Calculated properties

orthorhombic In8AsPSb6 (space group Imm2) was studied in DFT-r2SCAN, where its density equals 5.498 g/cc, its average nearest-neighbour interatomic distance equals 2.723 Å, its lattice constant a equals 9.074 Å, its b equals 9.088 Å, its c equals 12.86 Å and its mean interatomic distance between arsenic and its 4 nearest neighbouring atoms equals 2.707 Å.
ScIn2Al3N6 (space group Cm) was studied in DFT-PBE, where its density equals 4.694 g/cc, its average nearest-neighbour interatomic distance equals 1.980 Å, its lattice constant a equals 12.17 Å, its b equals 3.324 Å, its c equals 7.937 Å and its lattice parameter β (conventional cell) equals 104.5 degrees.
Within DFT-PBEsol, trigonal Mg6Te5Se (space group P31m) is found to have a density of 3.724 g/cc, an average nearest-neighbour interatomic distance of 2.699 Å, a lattice constant a of 7.800 Å, a c of 7.303 Å, a mean interatomic distance between tellurium and its 4 nearest neighbouring atoms of 2.786 Å and a mean interatomic distance between selenium and its 4 nearest neighbouring atoms of 2.591 Å.
cubic AuNb3 (space group Fm-3m) was studied in DFT-PBE, where its density equals 11.00 g/cc, its average nearest-neighbour interatomic distance equals 2.857 Å, its lattice constant a equals 6.598 Å, its mean interatomic distance between niobium and its 8 nearest neighbouring atoms equals 2.857 Å and its mean interatomic distance between gold and its 8 nearest neighbouring atoms equals 2.857 Å.
Within DFT-PBE, monoclinic Pt4Na2Se3S3 (space group Cm) is found to have a density of 7.113 g/cc, an average nearest-neighbour interatomic distance of 2.505 Å, a lattice constant a of 12.43 Å, a b of 7.314 Å, a c of 7.182 Å and a lattice parameter β (conventional cell) of 124.0 degrees.
Within DFT-PBE, monoclinic Al2Ga3In5As10 (space group Pm) is found to have a density of 4.954 g/cc, an average nearest-neighbour interatomic distance of 2.543 Å, a lattice constant a of 7.319 Å, a b of 4.218 Å, a c of 17.40 Å and a lattice parameter β (conventional cell) of 98.17 degrees.
monoclinic Al5GaInPAs6 (space group Cm) was studied in DFT-PBE, where its density equals 3.967 g/cc, its average nearest-neighbour interatomic distance equals 2.469 Å, its lattice constant a equals 13.51 Å, its b equals 4.075 Å, its c equals 12.23 Å and its lattice parameter β (conventional cell) equals 95.79 degrees.
Within DFT-PBEsol, hexagonal Rh3Fe3SiGe2 (space group P-6) is found to have a density of 8.834 g/cc, an average nearest-neighbour interatomic distance of 2.415 Å, a lattice constant a of 6.347 Å, a c of 3.500 Å, a mean interatomic distance between germanium and its 9 nearest neighbouring atoms of 2.529 Å and a mean interatomic distance between silicon and its 9 nearest neighbouring atoms of 2.468 Å.
Within DFT-PBE, rhombohedral Al6GaLuO12 (space group R3) is found to have a density of 5.245 g/cc, an average nearest-neighbour interatomic distance of 1.902 Å, a lattice constant a of 4.949 Å, a c of 26.80 Å, a mean interatomic distance between gallium and its 6 nearest neighbouring atoms of 2.018 Å and a mean interatomic distance between lutetium and its 6 nearest neighbouring atoms of 2.180 Å.
Within DFT-r2SCAN, rhombohedral Nb3TaLi4O12 (space group R3) is found to have a density of 5.350 g/cc, an average nearest-neighbour interatomic distance of 1.920 Å, a lattice constant a of 5.133 Å, a c of 27.72 Å, a mean interatomic distance between niobium and its 6 nearest neighbouring atoms of 2.003 Å and a mean interatomic distance between tantalum and its 6 nearest neighbouring atoms of 2.002 Å.
Within DFT-PBE, triclinic WHf3O8 (space group P1) is found to have a density of 10.18 g/cc, an average nearest-neighbour interatomic distance of 2.070 Å, a lattice constant a of 5.111 Å, a b of 5.164 Å, a c of 5.330 Å and a mean interatomic distance between hafnium and its 7 nearest neighbouring atoms of 2.157 Å.
orthorhombic AgK2P (space group Cmcm) was studied in DFT-PBEsol, where its density equals 3.289 g/cc, its average nearest-neighbour interatomic distance equals 2.873 Å, its lattice constant a equals 9.771 Å, its b equals 7.620 Å, its c equals 5.887 Å and its mean interatomic distance between silver and its 2 nearest neighbouring atoms equals 2.422 Å. Experiment gives AgK2P (Cmcm) a = 9.813, b = 7.694, c = 5.964 Å (diffraction, on the paper's own axes).
Within DFT-PBE, orthorhombic NbAsO5 (space group Pnma) is found to have a density of 3.612 g/cc, an average nearest-neighbour interatomic distance of 1.760 Å, a lattice constant a of 11.79 Å, a b of 5.567 Å, a c of 6.944 Å and a mean interatomic distance between niobium and its 6 nearest neighbouring atoms of 1.978 Å.
Within DFT-PBE, monoclinic Ni3Cu2Al5 (space group C2/m) is found to have a density of 5.443 g/cc, an average nearest-neighbour interatomic distance of 2.433 Å, a lattice constant a of 11.92 Å, a b of 4.013 Å, a c of 6.649 Å and a lattice parameter β (conventional cell) of 122.8 degrees.
tetragonal Ti4NiCoRh2 (space group P4/mmm) was studied in DFT-PBEsol, where its density equals 7.778 g/cc, its average nearest-neighbour interatomic distance equals 2.609 Å, its lattice constant a equals 6.090 Å, its c equals 2.964 Å and its mean interatomic distance between titanium and its 8 nearest neighbouring atoms equals 2.614 Å.
cubic Ga4As3N (space group P-43m) was studied in DFT-PBEsol, where its density equals 5.548 g/cc, its average nearest-neighbour interatomic distance equals 2.199 Å, its lattice constant a equals 5.371 Å, its mean interatomic distance between arsenic and its 4 nearest neighbouring atoms equals 2.426 Å and its mean interatomic distance between nitrogen and its 4 nearest neighbouring atoms equals 2.062 Å.